{"formula": "zinc gallium telluride Zn₉Ga₄Te₁₁", "sg": "Cm", "xc": "r2SCAN meta-GGA", "ΔE_f [eV per atom]": -0.5}
{"formula": "zirconium iodide ZrI₂", "sg": "P6₃/mmc", "xc": "r2SCAN+rVV10", "ΔE_f [eV per atom]": -1.0, "measured": "ZrI2 (phase not stated): formation enthalpy -259 kJ/mol, or -0.895 eV/atom (298 K)"}
{"formula": "Ag3Ge5P6", "sg": "I-43m", "xc": "r2SCAN+rVV10", "ΔE_f [eV per atom]": -0.1}
{"formula": "KAlSb4", "sg": "Pnma", "xc": "r2SCAN+rVV10", "ΔE_f [eV per atom]": -0.3}
{"formula": "Ba2LuTaO6", "sg": "Fm-3m", "xc": "PBE0", "ΔE_f [eV per atom]": -3.3}
{"formula": "ruthenium gallium aluminum silicide Ru₄Ga₂Al₂Si₃", "sg": "Pcca", "xc": "r2SCAN meta-GGA", "ΔE_f [eV per atom]": -0.6}
{"formula": "LiCr(TeO₃)₂", "sg": "P3", "xc": "r2SCAN+U", "ΔE_f [eV per atom]": -1.7}
{"formula": "KTaSb₂O₆", "sg": "Pa-3", "xc": "r2SCAN+U", "ΔE_f [eV per atom]": -2.2}
{"formula": "Zr₃AlC₂ MAX phase", "sg": "P6₃/mmc", "xc": "r2SCAN meta-GGA", "ΔE_f [eV per atom]": -0.9}
{"formula": "2H-SiC", "sg": "P6₃mc", "xc": "r2SCANh", "ΔE_f [eV per atom]": -0.3, "measured": "SiC (F-43m): formation enthalpy -73.1 kJ/mol (give or take 0.033, at 298 K)"}
{"formula": "V2O5", "sg": "P4/n", "xc": "r2SCAN+rVV10", "ΔE_f [eV per atom]": -2.5, "measured": "V2O5 (Pmmn): formation enthalpy -370.6 kcal/mol (298.15 K)"}
{"formula": "manganese palladium fluoride MnPd₂F₆", "sg": "C2/m", "xc": "r2SCANh", "ΔE_f [eV per atom]": -2.0}
{"formula": "palladium gold hydride PdAu₃H", "sg": "P3m1", "xc": "r2SCAN meta-GGA", "ΔE_f [eV per atom]": 0.0}
{"formula": "copper iridium oxide CuIrO₂", "sg": "R-3m", "xc": "r2SCAN+U", "ΔE_f [eV per atom]": -0.6}
{"formula": "cesium gallium oxide Cs₆GaO₃", "sg": "Immm", "xc": "r2SCAN meta-GGA", "ΔE_f [eV per atom]": -1.1}
{"formula": "Ba-Pd-Pt compound Ba₆PdPt₂", "sg": "P-3m1", "xc": "r2SCAN+rVV10", "ΔE_f [eV per atom]": -0.6}